Calculated properties

Q: What does r2SCAN+D3(BJ) give for monoclinic C$_{9}$H$_{3}$Cl$_{2}$NO$_{2}$S (space group C2/c) (external pressure of 4.5 GPa)?
A: The calculated band gap is 2.75 eV.

Q: What does r²SCAN give for orthorhombic Be$_{2}$PN$_{3}$ (space group Cmc2$_{1}$)?
A: The calculated band gap is 5.57 eV.

Task: estimate the GGA-PBEsol result for tetragonal TiMoPt$_{4}$Ag$_{2}$ (space group P$\bar{4}$m2).
Answer: calculated band gap 0.00 eV

Q: What does GGA-PBEsol give for tetragonal Hf$_{4}$CO$_{2}$N (space group P4/mmm)?
A: The calculated band gap is 0.00 eV.

Task: estimate the HSE06+D3(BJ) result for hexagonal MoVS$_{2}$Se$_{2}$ (space group P$\bar{6}$m2).
Answer: calculated band gap 0.00 eV

Q: What does HISS give for cubic NbV$_{4}$Ni (space group F$\bar{4}$3m)?
A: The calculated band gap is 0.00 eV.

Q: What does r²SCAN give for monoclinic V$_{5}$Se$_{2}$S$_{2}$ (space group C2/m) ((001) biaxial strain, ε = +3.6%)?
A: The calculated band gap is 0.00 eV.

Q: What does HSE give for Zn2Bi2O7 (space group C2/m)?
A: The calculated band gap is 1.15 eV.

Q: What does HSE06+D3(BJ) give for triclinic C$_{6}$H$_{8}$Al$_{2}$O$_{4}$ (space group P$\bar{1}$) (external pressure of 3 GPa)?
A: The calculated band gap is 3.57 eV.

Task: estimate the GW (G₀W₀@HSE06) result for tetragonal Mg$_{3}$BN$_{3}$ (space group P4/mmm) (+1.5% strain applied along the [001] axis).
Answer: calculated band gap 2.19 eV

Q: What does HSE give for trigonal Sn$_{5}$Pb$_{4}$Si$_{3}$ (space group P3m1) (in the Sn$_{5}$Ge$_{4}$Si$_{3}$ lattice)?
A: The calculated band gap is 0.00 eV.

Task: estimate the HSE result for θ-Al$_{2}$Cu (-2.25% strain applied along the [100] axis).
Answer: calculated band gap 0.00 eV
When unstrained Al2Cu (Al2Cu type, I4/mcm) is measured, the band gap is 0 eV (a metal, no gap).

Task: estimate the HSE12s result for Pb3CdS2Se2 (space group R3m).
Answer: calculated band gap 0.98 eV

Q: What does vdW-DF-cx give for cubic Cd$_{2}$NF (space group Fd$\bar{3}$m)?
A: The calculated band gap is 0.00 eV.
Measurements on Cd2NF (alloy, Fm-3m) find an optical gap of 2.48 eV (298 K, UV-vis diffuse reflectance).

Q: What does r2SCAN+D3(BJ) give for CClSb (space group I4mm)?
A: The calculated band gap is 2.25 eV.

Q: What does HSE06+D3 give for CdI2-type HfSe$_{2}$ (+4.5% strain applied along the [1$\bar{1}$00] axis)?
A: The calculated band gap is 1.17 eV.
In the lab, unstrained HfSe2 (P-3m1) shows a band gap of 1.1 eV.

Q: What does WC give for hexagonal KIrS$_{2}$ (space group P6$_{3}$/mmc)?
A: The calculated band gap is 1.05 eV.

Q: What does GGA-PBEsol give for tetragonal Mg$_{2}$SnSiN$_{4}$ (space group I$\bar{4}$2m) (+1% strain along [001], no Poisson relaxation)?
A: The calculated band gap is 1.23 eV.

Task: estimate the rSCAN result for cubic TiS$_{2}$.
Answer: calculated band gap 0.00 eV
As measured, TiS2 (1T, P-3m1) has a band gap of 0.17 eV.

Q: What does GGA-PBEsol give for orthorhombic Sr$_{2}$Au$_{3}$Ag$_{4}$ (space group Fmmm) (-0.75% strain applied along the [001] axis)?
A: The calculated band gap is 0.00 eV.

Q: What does HSE give for tetragonal Ag$_{6}$GeSO$_{8}$ (space group I4$_{1}$/amd)?
A: The calculated band gap is 0.79 eV.

Task: estimate the HSE result for orthorhombic In$_{4}$GaAsSb$_{4}$ (space group Imm2) ((001) biaxial strain, ε = +1.6%).
Answer: calculated band gap 0.00 eV

Task: estimate the HSE result for rosiaite-type NiSb$_{2}$O$_{6}$ (external pressure of 3 GPa).
Answer: calculated band gap 3.48 eV
In the lab, NiSb2O6 (tetragonal trirutile, P42/mnm) shows a band gap of 3.2 eV (powder, nanostructure, UV-vis absorption).

Task: estimate the HSE result for tetragonal Rh$_{3}$Zn$_{2}$In (space group P4/mmm).
Answer: calculated band gap 0.00 eV

Task: estimate the r²SCAN result for monoclinic La$_{8}$Sc$_{2}$Sb$_{2}$SeS$_{3}$ (space group C2/m) (in the La$_{8}$Al$_{2}$Sb$_{2}$SeS$_{3}$ lattice).
Answer: calculated band gap 0.00 eV

Q: What does GGA-PBEsol give for orthorhombic Bi$_{2}$GeO$_{5}$ (space group Cmc2$_{1}$) (-3.6% strain applied along the [010] axis)?
A: The calculated band gap is 2.48 eV.
In experiments on Bi2GeO5 (orthorhombic, Cmc21), the optical gap is 3.35 eV (powder, nanostructure, from absorption edge near 370 nm, nanosheet microflowers, UV-vis diffuse reflectance).

Task: estimate the HSE result for monoclinic Nb$_{3}$Mo$_{2}$VC$_{2}$N$_{4}$ (space group Cm).
Answer: calculated band gap 0.00 eV

Task: estimate the HSE result for Ta7Pt6 (space group R-3m) (-1% uniaxial strain along [11-20]).
Answer: calculated band gap 0.00 eV

Task: estimate the GGA-PBEsol result for cubic HfPdRuGa (space group F$\bar{4}$3m).
Answer: calculated band gap 0.00 eV

Task: estimate the HSE result for rhombohedral ZnIn$_{4}$P$_{4}$Se (space group R3m).
Answer: calculated band gap 1.41 eV

Q: What does GGA-PBEsol give for tetragonal HgZn$_{3}$Te$_{4}$ (space group I$\bar{4}$2m)?
A: The calculated band gap is 0.65 eV.

Q: What does DFT-LDA give for trigonal InB$_{3}$N$_{3}$Sb (space group P3m1)?
A: The calculated band gap is 0.00 eV.